First-principles data

1. alpha-LiMgP, under uniaxial strain of -0.5% in the [110] direction: GW (G₀W₀@PBE) calculated E_g^dir 3.469 eV
2. α-NaAlO2, biaxially strained by +2.4% in the (0001) plane, cell otherwise fixed: DFT-PBEsol calculated E_g^dir 4.346 eV
3. ordered AlAs0.75P0.25 [P3m1, no. 156]: HSE06@PBE calculated E_g^dir 2.549 eV
4. cesium hafnium sulfide (Cs2HfS3) [P21/m, no. 11], under uniaxial strain of -2.25% in the [001] direction: HSE06@PBE calculated E_g^dir 2.538 eV
5. AlNbO4 [Cmmm], +2.4% biaxial strain in the (010) plane: HSE06@PBE calculated E_g^dir 3.431 eV
6. tin oxide (SnO2) [P63mc, no. 186], (0001) plane strained biaxially by +3%: GW (G₀W₀@PBE) calculated E_g^dir 1.742 eV [experiment: unstrained SnO2 (rutile, P42/mnm): band gap = 3.5 eV]
7. Sc2AlGaSiO8 [Cm, no. 8], (010) plane strained biaxially by +2%: PBE0 calculated E_g^dir 6.266 eV
8. tin cadmium sulfide (SnCdS2) [P-6m2, no. 187]: rev-vdW-DF2 calculated E_g^dir 0.544 eV
9. ScAlN2 [P4/mmm]: DFT-PBE calculated E_g^dir 0.726 eV
10. ordered Si0.5Ge0.5 [P21/m, no. 11], (001) plane strained biaxially by -2%: DFT-HSE06 calculated E_g^dir 0.762 eV
11. NaO [P-62m], -2.4% biaxial strain in the (11-20) plane: GW (G₀W₀@PBEsol) calculated E_g^dir 5.613 eV
12. tin magnesium oxide (SnMgO2) [P4mm, no. 99], at 8 GPa: PBE0@PBE calculated E_g^dir 3.305 eV
13. alpha-cristobalite SiO2 [P43212], +4.5% shear strain between [001] and [100]: DFT-HSE06 calculated E_g^dir 7.503 eV [experiment: unstrained SiO2 (P42/mnm): optical gap = 8.75 eV (single crystal, 290 K, optical absorption threshold)]
14. alpha-GeTe [R3m, no. 160], (0001) plane strained biaxially by +1.5%: HSE06@PBE calculated E_g^dir 0.754 eV
15. ordered Ge1.5Si1.5N4 [R3, no. 146]: PBE0@PBE calculated E_g^dir 5.416 eV
16. In2GaBN4 [P3m1, no. 156]: DFT-PBEsol calculated E_g^dir 0.157 eV
17. 4H-CdI2 [P63mc]: r2SCAN+D4 calculated E_g^dir 2.734 eV [experiment: smallest direct gap = 3.8 eV (at an unstated temperature, by optical reflectivity, on a single crystal)]
18. lead zirconium tin oxide (Pb5Zr3Sn2O15) [R3m, no. 160]: DFT-PBEsol calculated E_g^dir 2.398 eV
19. lutetium calcium sulfide (Lu2CaS4) [Fd-3m, no. 227]: PW91 calculated E_g^dir 2.589 eV
20. Hf3SnO8 [Pmm2], +2% uniaxial strain along [100], other dimensions held: mBJ calculated E_g^dir 3.954 eV
21. hafnium selenide (HfSe2), two-dimensional structure: DFT-PBE calculated E_g^dir 1.491 eV
22. ordered PbZr0.5Ti0.5O3 [I4/m, no. 87]: DFT (LDA) calculated E_g^dir 2.196 eV
23. ordered Cd0.5Zn0.5SnO3 [R3, no. 146]: DFT-PBEsol calculated E_g^dir 1.116 eV
24. chalcopyrite MgSiN2 [I-42d, no. 122], (001) plane strained biaxially by -3.6%: HSE06@PBE calculated E_g^dir 5.212 eV [experiment: MgSiN2 (Pna21): smallest direct gap = 6.35 eV (film, optical transmittance)]
25. ordered InP0.5As0.5 [P-4m2, no. 115], at 0.5 GPa: DFT-HSE06 calculated E_g^dir 1.009 eV
26. barium tin titanium oxide (Ba2SnTiO6) [P4mm, no. 99]: DFT-r2SCAN calculated E_g^dir 3.402 eV
27. SiC [P3m1, no. 156]: GW (G₀W₀@PBE) calculated E_g^dir 3.825 eV [experiment: SiC (cubic, F-43m): smallest direct gap = 6.0 eV (300 K)]
28. ordered ZrS1.25Se0.75, two-dimensional structure, +1.6% equibiaxial in-plane strain: HSE06@PBE calculated E_g^dir 1.856 eV
29. KAgSeO6 [P312, no. 149], at 12 GPa: DFT-HSE06 calculated E_g^dir 2.218 eV
30. ordered In0.75Ga0.25Se0.5S0.5 [R3m, no. 160], (0001) plane strained biaxially by +1.6%: rev-vdW-DF2 calculated E_g^dir 0.258 eV
31. lead iron titanium oxide (PbFe2TiO6) [R3, no. 146], in the unit cell of PbFe2SnO6: HSE03 calculated E_g^dir 2.383 eV, maximum spin magnetic moment on a single atom 4.147 Bohr magnetons
32. Cd2BeS2Se [P3m1, no. 156]: DFT-HSE06 calculated E_g^dir 1.846 eV